[HSE06@PBE] GeN4Si2 (P21/m): computed lowest direct band-gap energy E_dir = 5.383 eV
[HSE06@PBE] ordered Mg0.5Zn0.5Se (P3m1): computed lowest direct band-gap energy E_dir = 2.642 eV
[GLLB-SC] 3R-GaSe: computed lowest direct band-gap energy E_dir = 1.502 eV [measured: band gap 2.0 eV]
[HSE06+D3(BJ)] cubic GeMg2: computed lowest direct band-gap energy E_dir = 1.754 eV [measured: smallest direct gap 1.64 eV]
[HSE06@PBE] (10-10) GaN surface, 8.3 Å thick: computed lowest direct band-gap energy E_dir = 2.876 eV [measured: bulk GaN (P63mc): band gap 3.39 eV (bulk)]
[HSE06@PBE] niningerite (MgS), (001) facet, 15.5 Å thick: computed lowest direct band-gap energy E_dir = 4.200 eV
[HSE03] LiCuHBr (R3m), (11-20) surface, 7.5 Å film: computed lowest direct band-gap energy E_dir = 3.659 eV
[PBE0@PBE] (100) matlockite-type ClOY surface, 9.8 Å thick: computed lowest direct band-gap energy E_dir = 6.730 eV
[HSE06@PBE] (110) InP surface, 4.2 Å thick: computed lowest direct band-gap energy E_dir = 2.473 eV [measured: bulk InP (F-43m): band gap 1.35 eV (300 K)]
[HSE03] Sc4AlN5 (Immm), (010) surface, 4.4 Å film: computed lowest direct band-gap energy E_dir = 1.685 eV
[DFT-LDA] β-N4Si3 (P63/m): computed lowest direct band-gap energy E_dir = 4.183 eV [measured: N4Si3 (cubic spinel, Fd-3m): band gap 4.8 eV (powder, soft X-ray absorption and emission spectroscopy)]
[DFT (PBEsol)] chalcopyrite In0.5Ga0.5P (I-42d): computed lowest direct band-gap energy E_dir = 1.102 eV [measured: In0.5Ga0.5P (alloy, F-43m): band gap 1.9 eV (298 K, direct, random alloy (disordered Ga/In))]
[HSE06@PBE] (001) beta-NOTa surface, 7.6 Å thick: computed lowest direct band-gap energy E_dir = 3.162 eV [measured: bulk NOTa (P21/c): smallest direct gap 2.67 eV (powder, optical)]
[LDA (VWN)] ordered Hf0.5Zr0.5O2 (C2/m), two-dimensional crystal, N = 2 layers: computed lowest direct band-gap energy E_dir = 4.339 eV
[SCAN] I2Zn (P42/nmc), two-dimensional crystal, N = 3 layers: computed lowest direct band-gap energy E_dir = 2.971 eV [measured: bulk I2Zn (I41/acd): band gap 4.75 eV]
[PBE+D3(BJ)] wurtzite SnC (P63mc), (11-20) surface, 10.7 Å film, hydrogen-capped: computed lowest direct band-gap energy E_dir = 2.089 eV
[PBE0@PBE] beta-Ge3N4 (P63/m), (0001) surface, 6.2 Å film: computed lowest direct band-gap energy E_dir = 2.927 eV
[hybrid DFT (HSE06)] PbCdSeTe (R3m), (11-20) surface, 4.3 Å film: computed lowest direct band-gap energy E_dir = 2.829 eV
[HSE06@PBE] (010) orthorhombic MgN2Si surface (Pna21), 13.0 Å thick: computed lowest direct band-gap energy E_dir = 4.454 eV [measured: MgN2Si (Pna21): smallest direct gap 6.35 eV (film, optical transmittance)]
[HSE06@PBE] (11-20) LaLuO3 surface (P3m1), 3.8 Å thick: computed lowest direct band-gap energy E_dir = 4.609 eV [measured: bulk LaLuO3 (perovskite, Pnma): optical gap 5.6 eV]
[HSE06@PBE] (100) ordered Ge0.25Si0.75 surface (P2/m), H-passivated thin film, t = 6.4 Å: computed lowest direct band-gap energy E_dir = 2.083 eV
[hybrid DFT (HSE06)] 1T-HfS2, two-dimensional crystal, N = 2 layers: computed lowest direct band-gap energy E_dir = 2.922 eV
[PBE0@PBE] ordered Sn0.5Si0.5C (P63mc): computed lowest direct band-gap energy E_dir = 3.901 eV
[PBE0@PBE] (110) MgTe surface (Fm-3m), 16.7 Å thick: computed lowest direct band-gap energy E_dir = 1.829 eV [measured: bulk MgTe (F-43m): band gap 3.5 eV (quoted in the Experimental column of Table 1)]
[DFT-LDA] (110) rock-salt MgSe surface, 7.8 Å thick: computed lowest direct band-gap energy E_dir = 1.165 eV [measured: bulk MgSe (zinc blende, F-43m): band gap 4.05 eV (300 K)]
[HSE06@PBE] ClGaTe (Pnnm), two-dimensional crystal, N = 3 layers: computed lowest direct band-gap energy E_dir = 3.007 eV
[HSE06@PBE] AlN (F-43m): computed lowest direct band-gap energy E_dir = 5.746 eV [measured: AlN (F-43m): smallest direct gap 5.93 eV (film, spectroscopic ellipsometry)]
[HSE06@PBE] argutite (GeO2), (100) facet, 13.3 Å thick: computed lowest direct band-gap energy E_dir = 3.648 eV [measured: bulk GeO2 (rutile, P42/mnm): band gap 4.68 eV (10 K, optical absorption)]
[r2SCAN+D3(BJ)] ordered MoS1.5Se0.5 (P21/m): computed lowest direct band-gap energy E_dir = 1.549 eV
[PBE0@PBE] orthorhombic GeS (Pnma), sheet, 1 layer: computed lowest direct band-gap energy E_dir = 3.208 eV [measured: bulk GeS (Pnma): smallest direct gap 1.7 eV (single crystal, 20 K, photoreflectance)]
[HSE03] (11-20) AsIn3PSb surface (P3m1), 6.5 Å thick: computed lowest direct band-gap energy E_dir = 0.964 eV
[DFT-LDA] O4Sn3Zn (Pmm2): computed lowest direct band-gap energy E_dir = 1.763 eV